First-principles data

rhombohedral ordered Li0.5Na0.5Cl (R-3m), P = 9 GPa
functional: HSE06+SOC
theoretical band gap: 7.97 eV

monoclinic FePd3 (C2/m)
functional: PBEsol
N(E) within ~0.2 eV of EF: 0.952 states/eV per atom
average vF: 3.250 10⁵ m/s
spin polarization near the Fermi level: -60.38 %
largest local spin magnetic moment μ_spin: 3.131 μ_B
experiment: FePd3 (Cu3Au type, Pm-3m): ordered moment 2.72 μB (for Fe, ordered state)

orthorhombic ZrSi2O (Cmmm)
functional: PBEsol
E_form: -0.87 eV/atom

tetragonal HgGe4S5 (I4/mmm), at the lattice parameters of PbGe4S5
functional: PBEsol
N(E) within ~0.2 eV of EF: 0.162 states/eV per atom

Co3Al2VO8 (R-3m)
functional: PBE+U
volume per atom: 10.2 Å3/atom

rhombohedral ZnMg6S7 (R-3m), (0001) plane strained biaxially by -2.25%
functional: PBE
elastic strain energy: 9.743 meV/atom
average of the two in-plane principal stresses (tension taken as positive): -4.057 GPa

orthorhombic Mo2BiTlO6 (Pmm2), (100) plane strained biaxially by -3%
functional: r2SCAN+rVV10
lattice constant a: 4.248 Å
cell parameter along the b axis: 7.809 Å
lattice parameter c: 3.791 Å
density: 9.259 g/cm³
average nearest-neighbor distance: 2.077 Å
shortest O nearest-neighbour distance: 1.881 Å

cubic NbSrO3 (Pm-3m), at the lattice parameters of SrFeO3
functional: PBE
modulus of rigidity (Hill average): 126.6 GPa
VRH Young's modulus: 338.2 GPa
elastic stiffness constant C11: 691.8 GPa
elastic stiffness constant C12: 169.9 GPa
elastic stiffness constant C44: 74.38 GPa
Poisson's ratio νH in the Hill approximation: 0.336

trigonal ordered Sn0.5Si0.5C (P3m1)
functional: PBEsol
K0: 170 GPa

Cd3Zn3S5Se (Cm), +1% biaxial strain in the (001) plane, other dimensions held
functional: PBE0@PBE
theoretical min. direct gap: 3.015 eV

hexagonal LaCa7 (P-6m2), (0001) plane strained biaxially by -2%
functional: SevenNet-0 (machine-learned potential)
elastic strain energy: 3.575 meV/atom
average of the two in-plane principal stresses (tension taken as positive): -0.704 GPa

zinc-blende AlAs, P = 2 GPa
functional: PBE+D4
volume per atom: 22.2 Å3/atom
experiment: AlAs (F-43m) at ambient pressure: volume 22.67 Å³/atom (diffraction)

tetragonal MoZrK2O6 (P4/mmm)
functional: r²SCAN
E_form: -2.60 eV/atom

orthorhombic CoRu2Hf3As3 (Amm2), (001) plane strained biaxially by +1.5%
functional: PBE
d_max from Ru to its first coordination shell: 3.053 Å
εzz (z normal to the (001) plane): -1.280 %

Co3PdGeSi3 (Pm)
functional: PBE
remark: doubtful: it includes the strain energy of another functional's geometry
E_form: -0.43 eV/atom

ordered WS1.5Se0.5, two-dimensional (2D) nanosheet
functional: PET-MAD-S 1.6 (machine-learned potential)
average two-dimensional elastic modulus E2D: 133.2 N/m

orthorhombic In2ScY3N6 (Pmmm), (001) plane strained biaxially by +2%
functional: r²SCAN
d_max from N to its first coordination shell: 2.447 Å
εzz (z normal to the (001) plane): -0.984 %

ordered HfS0.5Se1.5, two-dimensional (2D) nanosheet
functional: CHGNet 0.3.0 (machine-learned potential)
lowest ω_opt(Γ) (< 0 if imaginary): 18.37 cm^-1

Ti2AlC MAX phase (P63/mmc), at 12 GPa
functional: LDA
volume per atom: 12.5 Å3/atom

Mg2CdZn2O5 (R3m), +2.25% biaxial strain in the (10-10) plane, other dimensions held
functional: LDA
directional harmonic mean hole mass ⟨1/mh*⟩⁻¹: 0.494 m_e
elastic strain energy: 11.44 meV/atom
average of the two in-plane principal stresses (tension taken as positive): 6.316 GPa

beta′-ZnAg (Pm-3m)
functional: PBEsol
density: 9.495 g/cm³
average nearest-neighbor distance: 2.700 Å
lattice constant a: 3.118 Å
Ag-site bond length averaged over the 8 nearest neighbours: 2.700 Å
experiment: a = 3.16 Å (β', cP2)

Ba2CdGeO5 (Pmm2)
functional: PBE
volume per atom: 17.3 Å3/atom

Sr2TiPbO6 (P4/mmm)
functional: MACE-MPA-0 (machine-learned potential)
volume per atom: 14.0 Å3/atom

hexagonal AlFe4Gd (P6/mmm)
functional: PBE+U
magnetic moment: 0.04 μB/atom

rhombohedral LuInO3 (R32)
functional: PBEsol
remark: doubtful: it includes the strain energy of another functional's geometry
E_form: -2.56 eV/atom

ordered InSe0.5S0.5, two-dimensional (2D) nanosheet, +4% in-plane uniaxial strain perpendicular to the shortest lattice vector
functional: PBEsol
lattice constant a: 3.882 Å
cell parameter along the b axis: 7.054 Å
average nearest-neighbor distance: 2.564 Å
thickness excluding van der Waals radii: 5.343 Å
shortest Se nearest-neighbour distance: 2.637 Å
d_max from Se to its first coordination shell: 2.665 Å

double perovskite NbYBa2O6, (111) plane strained biaxially by +1%
functional: PBEsol
volume per atom: 15.0 Å3/atom
experiment: unstrained NbYBa2O6 (Fm-3m): volume 14.99 Å³/atom (diffraction)

MgCd2SnO4 (Amm2)
functional: PBE
lattice constant a: 3.744 Å
cell parameter along the b axis: 7.053 Å
lattice parameter c: 9.459 Å
density: 5.742 g/cm³
average nearest-neighbor distance: 2.074 Å

AlInN2 (P4/nmm)
functional: PET-MAD-S 1.6 (machine-learned potential)
E_form: -0.54 eV/atom

trigonal Sn4S4Se3Te (P3m1), -1% uniaxial strain parallel to [11-20]
functional: PBE+D3(BJ)
N(E) within ~0.4 eV of EF: 0.162 states/eV per atom
elastic strain energy: 0.705 meV/atom
uniaxial stress (tension positive): -0.846 GPa

epsilon-Lu2S3
functional: r²SCAN
volume per atom: 23.8 Å3/atom

monoclinic NbSiC2 (Cm)
functional: rVV10
N(E) within ~0.4 eV of EF: 0.263 states/eV per atom